Calculated properties

crystal & space group & case & functional & remark & result & experimental value \\
\hline
K$_{2}$AgAlCl$_{6}$ & Fm$\bar{3}$m, cubic & - & DFT (r2SCAN) & - & bulk modulus 34 GPa & - \\
YGaO$_{3}$ & C2/m, monoclinic & - & TPSS & - & calculated band gap 3.6 eV & - \\
TaSnTe$_{4}$ & - & isolated sheet & DFT-PBEsol & - & energy of formation -0.2 eV per atom & - \\
Mn2SSe & P-6m2 & at 5 GPa & DFT-PBE & - & net moment 0.0 μB per atom & - \\
LaIn$_{2}$Sn & P4/mmm, tetragonal & +1% biaxial strain in the (110) plane & DFT-PBEsol & doubtful: the k-mesh, or the interpolation on it, may be too coarse & density of states within about 0.2 eV of the Fermi level 0.629 states/eV per atom; mean Fermi velocity 4.824 10⁵ m/s & - \\
SnHfO4 & Cmmm & - & HSE06@PBE & - & calculated band gap 3.9 eV & - \\
Hf$_{3}$SiO$_{8}$ & Immm, orthorhombic & +0.8% uniaxial strain along [010] & SevenNet-0 (machine-learned potential) & - & energy relative to the unstrained cell 0.868 meV/atom; uniaxial stress, positive in tension 3.001 GPa & - \\
InGa$_{3}$AlSb$_{5}$ & Imm2, orthorhombic & - & PBE+D4 & - & volume 30 Å³ per atom & - \\
Li2CdMn3O8 & R-3m & -1.5% biaxial strain in the (11-20) plane & DFT-PBE & - & volume 11 Å³ per atom & - \\
W$_{2}$CoAl$_{5}$ & P4/mmm, tetragonal & +0.5% uniaxial strain along [100] & MACE-MPA-0 (machine-learned potential) & - & volume 14 Å³ per atom & - \\
Pd$_{3}$Cu$_{3}$Sn$_{2}$ & R$\bar{3}$m, rhombohedral & on the lattice of Ni3Cu3Sn2 & DFT-PBEsol & - & density of states within about 0.2 eV of the Fermi level 0.320 states/eV per atom & - \\
BaZnCO$_{3}$F$_{2}$ & P6$_{3}$/m, hexagonal & +3% biaxial strain in the (10-10) plane, other dimensions held & DFT-PBEsol & - & mean electron mass 0.53 electron masses & - \\
LuScTa$_{2}$O$_{8}$ & C2, monoclinic & - & r2SCAN+rVV10 & doubtful: it includes the strain energy of another functional's geometry & energy of formation -3.5 eV per atom & - \\
Bi$_{2}$Sb$_{2}$Se$_{3}$Te$_{3}$ & Pm, monoclinic & - & PBE+D3(BJ) & - & shortest distance from Te to its first shell of neighbours 2.977 Å; longest distance from Te to its first shell of neighbours 3.208 Å & - \\
Hf$_{2}$ZrSe$_{6}$ & - & isolated sheet, +3% biaxial strain in its plane & DFT-PBEsol & - & electron affinity 5.0 eV & - \\
MgSn$_{4}$O$_{5}$ & P6$_{3}$mc, hexagonal & - & DFT-PBEsol & - & calculated smallest direct gap 0.786 eV & - \\
NiCl$_{2}$ & P4$_{2}$nm, tetragonal & - & SevenNet-l3i5 (machine-learned potential) & - & volume 18 Å³ per atom & NiCl2 (R-3m): volume = 20.31 Å³/atom (diffraction) \\
HfSiC$_{2}$ & P3m1, trigonal & +3% biaxial strain in the (0001) plane, other dimensions held & DFT-PBE & doubtful & hole mass (harmonic mean over directions) 1.966 m_e; energy relative to the unstrained cell 26.50 meV/atom & - \\
VMo2TaC4 & R3m & -3% biaxial strain in the (10-10) plane & DFT-PBE & - & lattice constant c 29.04 Å; density 9.852 g/cm³; mean distance to the nearest neighbour 2.118 Å; shortest distance from C to its first shell of neighbours 2.055 Å; longest distance from C to its first shell of neighbours 2.231 Å; strain normal to the (10-10) plane 2.441 % & - \\
Hf$_{4}$Zr$_{3}$Sn & Pmm2, orthorhombic & - & MACE-MPA-0 (machine-learned potential) & - & volume 23 Å³ per atom & - \\
Ti$_{3}$Mn$_{3}$InSb & Amm2, orthorhombic & - & PET-OMat-S (machine-learned potential) & - & volume 17 Å³ per atom & - \\
hcp Ru & P6$_{3}$/mmc, hexagonal & - & DFT-PBEsol & - & elastic Debye temperature 581.2 K & Debye temperature = 580 K (A3) \\
antifluorite Mg$_{2}$Pb & - & +1.5% biaxial strain in the (001) plane & DFT (LDA) & doubtful: the k-mesh, or the interpolation on it, may be too coarse & density of states within about 0.2 eV of the Fermi level 0.129 states/eV per atom & - \\
ScZn2Ge & P4/mmm & - & DFT-PBE & - & density of states within about 0.2 eV of the Fermi level 0.292 states/eV per atom; mean Fermi velocity 8.462 10⁵ m/s & - \\